Computed values

Within r2SCAN meta-GGA, MnCo2Si2 (P-3m1) is found to have a density of 6.26 g/cm³, an energy above competing phases of 156 meV/atom, a cohesive energy of 4.72 eV/atom and a states at Fermi level of 0.42 per eV per atom.
Within PBEsol, at the ground state's structure, Gd₃Si₆N₁₁ (P4bm) is found to have an estimated depth of Ce³⁺'s 5d level below the conduction band of 0.67 eV.
the (1 -1 0) VO[BO₂F(OH)] surface (P-1) was studied in r2SCAN+U+rVV10 (remark: perhaps lowered by a distortion), where its surface energy equals 0.28 J/m2.
the (0 0 1) Ag₂Al₂TeSe₃ surface (C2) was studied in r2SCAN+rVV10 (remark: from the mean of two faces 0.3 eV apart), where its semilocal electron affinity equals 4.08 eV and its semilocal ionisation energy equals 5.76 eV.
Within r2SCAN meta-GGA, the neutral O vacancy in Na₃H₅Se₄O₁₆ (P-1) is found to have a change of the net moment by a vacancy of 0.00 μB.
Ca₃ErSc₇ThO₁₆ (P2₁) was studied in r2SCAN meta-GGA, where its density equals 5.31 g/cm³, its energy above competing phases equals 81 meV/atom and its states at Fermi level equals 0.19 per eV per atom.
CsCuCl2 (I4/mcm) was studied in r2SCAN meta-GGA, where its calculated band gap equals 3.17 eV.
Within r2SCAN+rVV10, LaAl₃O₆ (C2/c) is found to have a volume of 12.9 Å³/atom.
Within r2SCAN meta-GGA, K₂NiSb₂ (Cmcm) is found to have a volume of 31.3 Å³/atom.
In experiments on Cu2GaAlTe4 (alloy, I-42d), the band gap is 1.45 eV (nanostructure) and the band gap is 1.65 eV (film, optical absorption). Cu2GaAlTe4 (I-4) was studied in HSE06 hybrid DFT, where its calculated least direct gap equals 1.70 eV and its calculated band gap with spin-orbit coupling equals 1.36 eV.
Hf₂CS₂ (P-3m1) was studied in r2SCAN meta-GGA, where its volume equals 18.6 Å³/atom.
Within r2SCAN meta-GGA, Zr₂Mn₃Ge (R-3m) is found to have a magnetic moment of 0.28 μB/atom.